Computed values

[LDA] VMoSSeTe2 [P3m1], at 1.5 GPa: total magnetic moment per atom = 0.10 Bohr magnetons per atom
[rigid-ion Morse (force field)] h-magnesium oxide [P63/mmc], at 12 GPa (remark: without LO-TO splitting): top zone-centre optical mode = 680 1/cm [lab value: MgO (rocksalt, Fm-3m) at ambient pressure: highest zone-centre phonon 401 cm⁻¹ (powder, IR absorption)]
[PET-OMat-S (machine-learned potential)] TaNbV [Imma], ε_biax = -2.25% in the (001) plane: strain energy = 10.82 meV per atom, average in-plane normal stress (+ tensile, − compressive) = -4.703 GPa
[GFN1-xTB (tight binding)] Mo3VS8 [Imm2], +1.5% [100]/[001] shear strain: density of states within about 0.4 eV of the Fermi energy = 0.418 states/eV per atom
[r2SCAN+rVV10] BAs [P63/mmc], +1% biaxial strain in the (0001) plane, other dimensions held: strain energy = 5.063 meV per atom, average in-plane normal stress (+ tensile, − compressive) = 4.352 GPa
[PBEsol] Y2Ga2AlN5 [I-4m2]: theoretical density = 5.075 g/cm3, average nearest-neighbor distance = 2.023 Å, cell length a = 3.375 Å, c = 23.80 Å, average of the 4 shortest interatomic distances from the Y site = 2.209 Å
[PBEsol] LaBiAl2O6 [P4/mmm] (remark: doubtful: it includes the strain energy of another functional's geometry): E_f = -2.73 eV per atom
[PBE] NbW [I41/amd], -1% biaxial strain in the (110) plane: total DOS at the Fermi energy = 0.654 states/eV per atom, strain energy = 3.470 meV per atom, average in-plane normal stress (+ tensile, − compressive) = -3.242 GPa
[PBE+U] Na2MgCoF6 [P4/mmm]: E_f = -3.01 eV per atom
[rev-vdW-DF2] CdSnCl4 [C2/m], keeping the PbSnCl4 lattice (remark: doubtful): mh* (harmonic average over directions) = 2.521 m₀
[PET-OMAD-S+D3(BJ) (machine-learned potential)] NaBiSSe [I41md], ε_biax = -0.5% in the (110) plane: volume = 23.0 Å3/atom
[PBE+D3(BJ)] ordered ZnS0.75Te0.25 [Cm], at 6 GPa: computed E_gap = 1.01 eV